Benchmark for C8H10 (P21/c)

Volume
- calculated, rVV10: 8.473 Å³/atom
- calculated, r2SCAN+rVV10: 8.39 Å³/atom
- calculated, r2SCAN+D3(BJ): 8.453 Å³/atom
- calculated, HSE06+D3: 8.727 Å³/atom
- calculated, PET-OMat-S+D3(BJ) (machine-learned potential): 8.631 Å³/atom
- lab: 9.18 Å³/atom (160 K, diffraction)